1. rhombohedral cadmium diiodide (CdI<sub>2</sub>) (R3m), free-standing 2D crystal, 3-layer stack: r2SCAN+rVV10 electron affinity 3.89 eV
2. GeSb<sub>2</sub>Se<sub>4</sub>, neutral germanium vacancy defect (VGe) in a sheet, 28 atoms/cell: rev-vdW-DF2 (remark: doubtful) work function 5.04 eV
3. orthorhombic ordered Cd<sub>0.8</sub>Zn<sub>0.2</sub>S<sub>0.4</sub>Se<sub>0.6</sub> (Imm2), (1 0 0) facet, film thickness 8.3 Å: DFT-PBEsol electron affinity 4.26 eV
4. cubic potassium fluoride (KF) (Fm-3m), (0 0 1) facet, film thickness 13.6 Å: PBE+D4 surface energy 0.25 J/m2
5. orthorhombic HfCoIrSi<sub>2</sub> (Cmme), (1 1 0) facet, film thickness 9.5 Å: DFT-PBEsol magnetic moment 0.04 μB/atom
6. rutile vanadium(IV) oxide (P4<sub>2</sub>/mnm): DFT-PBE volume 10.0 Å³/atom [experiment: volume 9.77 Å³/atom (diffraction)]
7. orthorhombic ordered Ga<sub>0.5</sub>Al<sub>0.5</sub>As<sub>0.75</sub>Sb<sub>0.25</sub> (Pmm2), tellurium-for-antimony substitution (TeSb), site fraction 1/4: DFT-PBEsol substitution energy 0.25 eV
8. Ga2TeSe (P3m1), sheet, 4 layers: revPBE+D3(BJ) electron effective mass 0.14 m_e
9. In2GaSb3 (I-4m2): DFT-PBE lowest optical phonon at the zone centre (negative if imaginary) 38.35 cm⁻¹
10. monoclinic ordered Al<sub>0.25</sub>Ga<sub>0.75</sub>P<sub>0.5</sub>As<sub>0.5</sub> (Pm): DFT-r2SCAN (remark: doubtful: it includes the strain energy of another functional's geometry) energy of mixing from Al2PAs and Ga2PAs in the Pmn21 structure -2.719 meV/atom
11. 1T-hafnium(IV) sulfide (P-3m1), free-standing 2D crystal, thickness 1 layer: optB86b-vdW ionization potential 6.51 eV
12. tetragonal K<sub>4</sub>Na<sub>2</sub>MnCl<sub>8</sub> (I4/mmm): DFT-r2SCAN (remark: doubtful) electron effective mass 1.56 m_e
13. MnCoAlSi (F-43m), (110) surface, 4.0 Å film: DFT-PBE (remark: doubtful) theoretical band gap 0.00 eV
14. tetragonal ordered Ba<sub>0.5</sub>Sr<sub>0.5</sub>O (P4/mmm), (1 1 0) facet, film thickness 13.6 Å: PBE+rVV10L (remark: doubtful: it includes the strain energy of another functional's geometry) surface energy 0.47 J/m2
15. beta-molybdenum(IV) telluride, free-standing 2D crystal, 2-layer stack: PBE+D3(BJ) cleavage energy 0.61 J/m2
16. CoFe, film with its surfaces parallel to the (001) planes, film thickness ~8 Å, {110}-oriented with respect to the parent cubic axes, Ru in place of the outermost Fe: DFT-PBEsol density of states within about 0.2 eV of the Fermi level 1.078 states/eV per atom, spin polarisation near the Fermi level -32.47 %, largest spin moment on one atom 2.704 μB
17. monoclinic Ti<sub>2</sub>HfVO<sub>8</sub> (Pm): HSEsol theoretical band gap 2.58 eV
18. rhombohedral gallium monosulfide (GaS) (R-3m), free-standing 2D crystal, thickness 1 layer: DFT (LDA) (remark: doubtful: it includes the strain energy of another functional's geometry) formation energy -0.72 eV/atom
19. phenacite-type trigermanium tetranitride, (0001) facet, film thickness 7.8 Å: DFT-PBE electron affinity 5.31 eV
20. cubic SrF2 (Fm-3m), (111) surface, 16.6 Å film: HSEsol electron affinity 1.07 eV
21. rhombohedral ordered Ga<sub>0.5</sub>Al<sub>0.5</sub>P (R3m), neutral phosphorus vacancy defect (VP) (next to 1 Al and 3 Ga), 28 atoms/cell: DFT-PBEsol (remark: doubtful: the moment doesn't fit the electron count, so bands are partly filled on this k-mesh) net spin moment of the cell 0.820 μB, largest spin moment on one atom 0.071 μB
22. rhombohedral HfSiC<sub>2</sub> (R3m), gallium-for-silicon substitution (GaSi), site fraction 1/7: DFT-PBEsol lattice constant a 3.307 Å, lattice constant c 16.61 Å, change in volume per atom 1.151 %
23. tetragonal Nb<sub>2</sub>VCN<sub>2</sub> (I4/mmm), (0 0 1) facet, film thickness 13.4 Å: PW91 (remark: doubtful: it includes the strain energy of another functional's geometry) surface energy 0.47 J/m2
24. BiSb<sub>5</sub>Se<sub>6</sub>Te<sub>3</sub>, free-standing 2D crystal: DFT-HSE06 electron affinity 4.71 eV